DFT results

K3SbH2 (P4mm) / r2SCAN+rVV10 / formation energy: -0.42 eV per atom
Rb2BaCr2O8 (R-3m) / hybrid DFT (HSE06) / theoretical least direct gap: 4.65 eV
Ni3Hf3As4 (I-43d) / r2SCAN+rVV10 / density: 10.72 g/cm³ / energy above competing phases: -17 meV/atom / cohesive energy: 5.58 eV/atom
Sr3NaSiS3 (P-42m) / DFT (r2SCAN) / volume: 26.9 Å³ per atom
LuHf2TiRu2Ir2 (R-3m) / DFT (r2SCAN) (remark: the magnetic order is undecided) / largest atomic moment: 0.13 μB / magnetisation: 0.03 T / size of the spin polarisation at Fermi level: 29 % / lead of parallel spins over the best other order: 0.0 meV per magnetic atom
AuK2As (Cmcm) / DFT (r2SCAN) / density: 4.93 g/cm³ / energy above competing phases: -56 meV/atom / cohesive energy: 2.63 eV/atom
Ga2Fe3 (I4/mmm), (110)-oriented surface / DFT (r2SCAN) / surface energy: 1.30 J/m²
NaKSbAsF10 (P1) / r2SCAN+rVV10 / density: 3.40 g/cm³ / energy above competing phases: 41 meV/atom / cohesive energy: 3.86 eV/atom
BiAsO3 (P21/c) / hybrid DFT (HSE06) / theoretical least direct gap: 4.09 eV / theoretical band gap with spin-orbit coupling: 3.35 eV
Al3CdSiP5 (P21) / a fit to the RPA's screening (on r2SCAN's bands) / inverse range of the screening: 1.22 Å⁻¹
Ca3AsN (Pnma) / r2SCAN+rVV10 / volume: 21.1 Å³ per atom [measured: volume 21.45 Å³/atom (diffraction)]
Zn3CuMg2 (P4332), (111)-oriented surface / DFT (r2SCAN) / surface energy: 1.20 J/m²
Ga9Pt2Tm3 (Immm), (123)-oriented surface / DFT (r2SCAN) / work function: 4.25 eV
Sn6Ni6Li5Na (P21/m) / DFT (r2SCAN) / volume: 16.1 Å³ per atom
Pt2SiP2Se (Pca21) / r2SCAN+rVV10 / formation energy: -0.72 eV per atom
SnCaTeSe (P4/mmm) / r2SCAN+rVV10 / net magnetic moment: 0.00 μB per atom